Calculated properties

formula & symmetry & theory & remark & formation energy [eV per atom] & measured \\
\hline
AgH4BiO4 & P2/m & PBE+D3(BJ) & - & -0.9 & - \\
rhombohedral Pd$_{2}$LaSi & R$\bar{3}$m, rhombohedral & PET-OMat-S (machine-learned potential) & - & -0.8 & - \\
hexagonal AlN & P6$_{3}$/mmc, hexagonal & MACE-MPA-0 (machine-learned potential) & - & -1.2 & AlN (hexagonal, P63mc): formation enthalpy -318 kJ/mol (298.15 K) \\
CuZn2InSe4 & I-42m & PET-OMAD-S (machine-learned potential) & - & -0.5 & - \\
monoclinic Mo$_{2}$TiHfSi$_{4}$ & Pm, monoclinic & DFT (r2SCAN) & doubtful: it includes the strain energy of another functional's geometry & -0.5 & - \\
monoclinic PbNa$_{2}$O$_{2}$ & C2/c, monoclinic & revPBE & - & -1.1 & - \\
orthorhombic MnTiO$_{4}$ & Cmmm, orthorhombic & rVV10 & doubtful: it includes the strain energy of another functional's geometry & -2.5 & - \\
LiBe2SiGe & P4/nmm & DFT (PBE) & - & 0.0 & - \\
cubic ScBiO$_{3}$ & Pm$\bar{3}$m, cubic & DFT (PBEsol) & - & -2.1 & - \\
monoclinic SnWS$_{2}$Se$_{2}$ & Cm, monoclinic & optB88-vdW & doubtful: it includes the strain energy of another functional's geometry & -0.3 & - \\
InSb-I & - & revTPSS & - & 0.0 & formation enthalpy -30.5 kJ/mol \\
orthorhombic MoZrSi$_{4}$ & Cmme, orthorhombic & optB88-vdW & - & -0.3 & - \\
monoclinic NiPt$_{3}$GeSi$_{3}$ & Pm, monoclinic & DFT (PBEsol) & - & -0.6 & - \\
Mg2AsBr & R3m & MACE-MPA-0 (machine-learned potential) & - & -0.8 & - \\
rhombohedral Ag$_{3}$PSe$_{3}$ & R3c, rhombohedral & PET-OMat-S+D3(BJ) (machine-learned potential) & doubtful: it relaxed to a cell whose proportions differ from the given one's by over 8% & 0.0 & - \\
orthorhombic Hg$_{3}$CdS$_{3}$Te & Pmm2, orthorhombic & DFT (PBE) & - & -0.1 & - \\
trigonal ordered Zr$_{1.5}$Ti$_{1.5}$C$_{2}$ & P3m1, trigonal & DFT (PBEsol) & - & -0.7 & - \\
monoclinic Ga$_{7}$AlPAs$_{7}$ & Cm, monoclinic & PBE+D4 & - & -0.3 & - \\
tetragonal WHfO$_{5}$ & I4mm, tetragonal & TPSS & doubtful: it includes the strain energy of another functional's geometry & -2.6 & - \\
monoclinic Ni$_{2}$K$_{2}$Rb$_{2}$O$_{5}$ & P2$_{1}$/c, monoclinic & PBE+U & - & -1.3 & - \\
rhombohedral B$_{4}$C & R$\bar{3}$m, rhombohedral & DFT (r2SCAN) & - & -0.1 & formation enthalpy -71 kJ/mol (298 K) \\
monoclinic Hf$_{4}$Bi$_{2}$LiNaO$_{12}$ & Pm, monoclinic & WC & doubtful: it includes the strain energy of another functional's geometry & -2.8 & - \\
orthorhombic ordered In$_{0.75}$Al$_{0.25}$As & Amm2, orthorhombic & DFT (PBE) & - & -0.3 & - \\
tetragonal TaHfC$_{2}$ & P4/mmm, tetragonal & DFT (r2SCAN) & - & -1.0 & - \\